Within PBEsol+D3, zinc-blende ZnS (F-43m) is found to have a shear modulus (Hill average) of 38.98 GPa, a Young's modulus (Hill average) of 103.4 GPa, an elastic constant C11 of 131.4 GPa, an elastic constant C12 of 83.45 GPa, an elastic constant C44 of 53.94 GPa and a Poisson's ratio (Hill average) of 0.327. When it is measured, the shear modulus is 31.5 GPa (295 K, Voigt-Reuss-Hill average of measured elastic constants), the Young's modulus is 75 GPa (zincblende), the C11 is 104.6 GPa (zincblende, 300 K), the C12 is 65 GPa (sphalerite, single crystal, 298 K), the C44 is 46.13 GPa (β, single crystal) and the Poisson's ratio is 0.318 (zincblende, polycrystal, CVD multispectral grade). WMoO6 (Amm2) was studied in GGA-PBEsol, where its shear modulus (Hill average) equals 61.47 GPa, its Young's modulus (Hill average) equals 160.6 GPa, its Poisson's ratio (Hill average) equals 0.306, its longitudinal speed of sound in a polycrystal equals 6.281 km/s, its transverse speed of sound in a polycrystal equals 3.320 km/s and its elastic Debye temperature equals 458.6 K. Within GGA-PBE, ZnMgSe2 (P6_3mc) is found to have a shear modulus (Hill average) of 19.77 GPa, a Young's modulus (Hill average) of 52.38 GPa, an elastic constant C11 of 77.69 GPa and an elastic constant C12 of 39.06 GPa. YGdN2 (P4/mmm) was studied in PET-OMat-S (machine-learned potential), where its shear modulus (Hill average) equals 109.7 GPa, its Young's modulus (Hill average) equals 264.2 GPa, its elastic constant C11 equals 293.7 GPa, its elastic constant C12 equals 76.82 GPa, its elastic constant C13 equals 75.82 GPa and its elastic constant C33 equals 297.7 GPa. Within PET-OMat-S (machine-learned potential), AuK5Sb2 (R-3m) is found to have a shear modulus (Hill average) of 6.76 GPa, a Young's modulus (Hill average) of 17.72 GPa, an elastic constant C11 of 29.25 GPa, an elastic constant C12 of 13.34 GPa, an elastic constant C13 of 4.17 GPa and an elastic constant C33 of 38.68 GPa. Within MACE-MPA-0 (machine-learned potential), IrMo3O8 (P2/m) is found to have a shear modulus (Hill average) of 68.05 GPa, a Young's modulus (Hill average) of 184.2 GPa, a highest zone-centre vibration of the computed cell of 558.5 cm⁻¹, a Poisson's ratio (Hill average) of 0.354, a longitudinal speed of sound in a polycrystal of 6.522 km/s and a transverse speed of sound in a polycrystal of 3.103 km/s. Within PET-MAD-S 1.6 (machine-learned potential), Ti6GaAl5 (C2/m) is found to have a shear modulus (Hill average) of 72.10 GPa and a Young's modulus (Hill average) of 178.5 GPa. Within PET-OMat-S+D3(BJ) (machine-learned potential), V2YLaO8 (I-4m2) is found to have a shear modulus (Hill average) of 39.91 GPa, a Young's modulus (Hill average) of 107.8 GPa, a highest zone-centre vibration of the computed cell of 876.5 cm⁻¹ and an energy of mixing from YVO4 and LaVO4 in the I41/amd structure of 15.26 meV/atom.